DFT results

PBE+U predicts that CoPtNaF$_{6}$ in No. 102 has a total magnetic moment per atom of 0.22 μB per atom.
DFT (PBE) predicts that rhombohedral NbKO$_{3}$ in No. 160 has a static ε$_{r}$ of 27.6. In experiments on NbKO3 (Amm2), the static permittivity is 1000 (component relevant to r42).
r2SCAN meta-GGA gives SnSi$_{5}$C$_{4}$Ge$_{2}$ in No. 146 a m$_{e}$* of 0.37 m_e.
DFT-LDA predicts that VLiK$_{2}$S$_{4}$ in No. 70 (+2% (001) biaxial strain, out-of-plane dimension fixed) has a m$_{e}$* of 1.44 m_e.
r2SCAN meta-GGA predicts that Ga$_{2}$PAs in No. 31 ((001) in-plane biaxial strain of +1%) has a maximum first-shell bond length around gallium of 2.460 Å and a strain along the (001) plane normal of -0.855 %.
DFT (PBEsol) gives HfSnPb$_{2}$O$_{6}$ in No. 123 a volume of 13.7 Å³/atom.
DFT (PBE) gives InTlTe$_{3}$ in No. 160 an electronic density of states near the Fermi level (within about 0.2 eV) of 0.499 states/eV per atom.
rVV10 gives Pb$_{4}$S$_{2}$TeSe in No. 6 (remark: doubtful: the result may have an error that comes from the set-up or the analysis) an average first-shell bond length around the Pb site of 3.051 Å.
SevenNet-0 (machine-learned potential) gives Ge$_{5}$SnN$_{8}$ in No. 216 a Voigt–Reuss–Hill shear modulus of 91.36 GPa, a polycrystalline Young's modulus (Hill) of 238.8 GPa, an elastic constant C$_{11}$ of 269.1 GPa, an elastic constant C$_{12}$ of 174.2 GPa and an elastic constant C$_{44}$ of 141.4 GPa.
DFT-LDA predicts that InB5N4P2 in P3m1 has an electronic density of states near the Fermi level (within about 0.4 eV) of 0.260 states/eV per atom.
DFT-LDA predicts that Mo$_{2}$NbCN$_{2}$ in No. 187 has an electronic density of states near the Fermi level (within about 0.2 eV) of 0.286 states/eV per atom.
DFT (PBEsol) predicts that cubic K$_{3}$Sb has a density of 2.708 g/cm³, a mean nearest-neighbour distance of 3.624 Å, an a-axis length of 8.370 Å and an avg. NN distance at the Sb site (8 neighbors) of 3.624 Å. As measured, K3Sb (Fm-3m) has a density of 2.59 g/cm³ (cubic, X-ray density) and a = 8.493 Å (powder).